Task: estimate the r²SCAN result for In5BiSe4 (Immm).
Answer: cell volume per atom 26.4 Å³/atom

Task: estimate the OFR2 result for Ti2RuC (P6_3/mmc).
Answer: cell volume per atom 12.5 Å³/atom

Task: estimate the LDA result for CdSn3O4 (I4mm).
Answer: cell volume per atom 15.9 Å³/atom

Q: What does MACE-MPA-0 (machine-learned potential) give for NiSnN2 (I-42d)?
A: The cell volume per atom is 12.7 Å³/atom.

Q: What does mBEEF give for ZnCs2CdF6 (P4/mmm) (at 3 GPa)?
A: The cell volume per atom is 16.5 Å³/atom.

Q: What does HISS give for LuMn2Sn2 (I4/mmm) (biaxially strained by -4.5% in the (100) plane) (remark: not the ground state)?
A: The cell volume per atom is 22.2 Å³/atom.

Task: estimate the PBEsol result for Ir4In3Sn3 (P2/m).
Answer: cell volume per atom 19.3 Å³/atom

Task: estimate the r²SCAN result for Pd2F5 (C2/c).
Answer: cell volume per atom 13.4 Å³/atom

Task: estimate the r²SCAN result for yttrium trifluoride (YF3) (Pmmn).
Answer: cell volume per atom 11.6 Å³/atom
Experiment gives YF3 (Pnma) a volume of 11.95 Å³/atom (diffraction).

Q: What does PET-OMat-S (machine-learned potential) give for TiPdGe (Pnma)?
A: The cell volume per atom is 15.8 Å³/atom.
When TiPdGe (P-62m) is measured, the volume is 15.52 Å³/atom (293 K, diffraction).

Q: What does PBEsol give for ScRhGe (P-62m)?
A: The cell volume per atom is 16.1 Å³/atom.

Task: estimate the HSE06 result for IrO2 (P42/mnm).
Answer: cell volume per atom 10.4 Å³/atom
In experiments on IrO2 (P42/mnm), the volume is 10.68 Å³/atom (diffraction).